Within revTPSS, ordered AuSI0.5Br0.5 (#1) is found to have a theoretical band gap of 0.48 eV. intermetallic W3Pd (#223) was studied in hybrid DFT (HSE06) (remark: doubtful: it includes the strain energy of another functional's geometry), where its ΔE_f equals 0.27 eV atom⁻¹. wolframite-type NiMoO4 (P2/c) (+2% biaxial strain in the (010) plane) was studied in DFT-PBEsol (remark: not the ground state), where its maximum atom-resolved spin moment equals 1.487 μ_B, its E_strained − E_unstrained equals 6.976 meV per atom and its mean in-plane stress σ_∥ (positive = tensile) equals 5.373 GPa. In experiments on unstrained NiMoO4 (C2/m), the ordered moment is 1.62 μB (for Ni, 1.5 K, neutron powder diffraction). intermetallic Ta5Mo (#65) was studied in N12, where its density of electronic states g(E) within roughly 0.4 eV on either side of the Fermi level equals 1.151 states/eV per atom. Within MACE-MPA-0 (machine-learned potential), intermetallic Co2CuAl3 (#12) is found to have an average volume per atom of 12.0 Å³ per atom. Within PBEsol+DMFT, LiVTe2 (P63/mmc) (-1% biaxial strain in the (0001) plane) is found to have a largest lasting magnetic moment of any d shell in the paramagnetic regime of 0.307 μ_B and a maximum instantaneous local moment of a d shell of 2.064 μ_B. Within DFT (LDA), intermetallic La2ScAu (#99) is found to have a ΔE_f of -0.40 eV atom⁻¹. BaAg2SiS3Se (P1) was studied in DFT (r2SCAN), where its unit cell dimension a equals 6.282 Å, its unit-cell parameter b equals 6.318 Å, its lattice parameter c equals 6.323 Å, its theoretical density equals 4.809 g/cm³, its average distance from each atom to its closest neighbor equals 2.388 Å and its shortest center-to-vertex distance in the Se coordination polyhedron equals 2.288 Å. intermetallic CaRuAl2 (#123) was studied in HSE12+SOC (remark: without LO-TO splitting), where its highest-frequency Γ mode without LO–TO splitting equals 408 cm⁻¹. Within hybrid DFT (HSE06), NiC2N2SeS (#8) (uniaxially strained by +3% along [010]) is found to have a magnetic moment of 0.29 μB/atom. Within DFT (r2SCAN), intermetallic TiIrCu (#63) is found to have a density of electronic states g(E) within roughly 0.2 eV on either side of the Fermi level of 0.328 states/eV per atom. Hf3N4 (hafnium nitride) (#166) was studied in DFT (r2SCAN), where its lowest q = 0 optical phonon frequency ν_opt (minus sign if imaginary) equals 58.69 cm⁻¹. Within PBEsol+DMFT, intermetallic La2LuNi2 (#65) is found to have a largest lasting magnetic moment of any d shell in the paramagnetic regime of 0.039 μ_B, a maximum instantaneous local moment of a d shell of 1.000 μ_B and a quasiparticle mass enhancement factor m*/m_b of 1.088. Within DFT (r2SCAN), A15 Ti3Pt is found to have a ΔE_f of -0.70 eV atom⁻¹. Within PET-OMat-S (machine-learned potential), intermetallic Ta2PtGa3 (#166) (remark: without LO-TO splitting) is found to have a highest-frequency Γ mode without LO–TO splitting of 331 cm⁻¹. AgCuHgSnTe4 (#82) (external pressure of 4 GPa) was studied in hybrid DFT (HSE06), where its average volume per atom equals 29.7 Å³ per atom.